First-principles data

Calculations on HfV in #221 with vdW-DF-cx (remark: not the ground state) yield a magnetic moment per atom of 1.02 μ_B/atom.
Calculations on ZrTiO4 in Pmma with HSE06 yield a computed band gap of 3.57 eV. Experiment gives ZrTiO4 (alloy, Pbcn) a band gap of 3.65 eV (diffuse reflectance at room temperature).